Fr2KGaCl6 [Fm-3m] was studied in DFT-HSE06, where its ΔEf equals -1.74 eV/atom.

Within DFT-r2SCAN, LiS2 [Pa-3] is found to have a density of states N(E) averaged over approximately EF ± 0.4 eV of 0.903 states/eV per atom.

MgAsF5 [Immm] was studied in DFT-PBEsol (remark: doubtful: the cell is unstable against strain in DFT), where its GH equals 32.04 GPa, its VRH Young's modulus equals 84.59 GPa, its VRH Poisson's ratio equals 0.320, its longitudinal wave velocity of the polycrystalline aggregate equals 5.974 km/s, its polycrystalline transverse sound velocity equals 3.074 km/s and its Debye temperature ΘD from the average sound velocity equals 429.5 K.

C2Cl2FNS [P212121] (+2.4% biaxial strain in the (001) plane) was studied in HSE06+D3, where its cell length a equals 6.123 Å, its b-axis length equals 8.639 Å, its cell parameter along the c axis equals 11.38 Å, its density equals 1.765 g/cm3, its average nearest-neighbor distance equals 1.456 Å and its shortest Cl–neighbor distance in the first coordination shell equals 1.742 Å. When C2Cl2FNS (P212121) is measured, a = 5.933, b = 8.387, c = 11.57 Å (193 K, diffraction, on the paper's own axes).